First-principles data

According to r²SCAN+rVV10, ScGaSb2 (P3m1) has a V/N of 26.8 Å3/atom. At the r2SCAN level, AlMo4N5 (P21212) shows a V/N of 10.7 Å3/atom. According to r²SCAN+rVV10, Cu5GaO3S (Pc) (no spin) has a V/N of 12.5 Å3/atom. According to PBE0, AgF2 (argentic fluoride) (P41212) has a V/N of 14.9 Å3/atom. Experimentally, AgF2 (Pbca) has a volume of 13.80 Å³/atom (diffraction). At the r2SCAN level, Sc3NiC4 (Immm) shows a V/N of 11.1 Å3/atom. According to r²SCAN+U, ZrTiO3 (P-1) has a V/N of 12.2 Å3/atom. At the r²SCAN+rVV10 level, AlMoO3(PO4) (P21/c) shows a V/N of 13.6 Å3/atom. According to r²SCAN+rVV10, Ag3Sn5Bi2 (I-43m) has a V/N of 25.8 Å3/atom. At the r²SCAN+rVV10 level, Au2S (digold sulfide) (Cmce) (no spin) shows a V/N of 23.2 Å3/atom. Experiment gives Au2S (Pn-3m) a volume of 21.09 Å³/atom (diffraction). At the r2SCAN level, Ti3Ta3Mn6Ge5Si (P-62m) shows a V/N of 14.9 Å3/atom. At the r2SCAN level, Lu2ZrO5 (P-1) (no spin) shows a V/N of 13.1 Å3/atom. According to r2SCAN, Co2TaGe (I4/mmm) has a V/N of 12.9 Å3/atom. According to r²SCAN+rVV10, NiAu4S3 (P-1) has a V/N of 18.5 Å3/atom. According to r²SCANh, BaSrLuBiO6 (Pc) has a V/N of 14.9 Å3/atom. At the r²SCAN+U+rVV10 level, YNiO(PO4) (P-1) shows a V/N of 11.8 Å3/atom. According to r2SCAN, Hg2Ni2O7 (Fd-3m) has a V/N of 10.7 Å3/atom.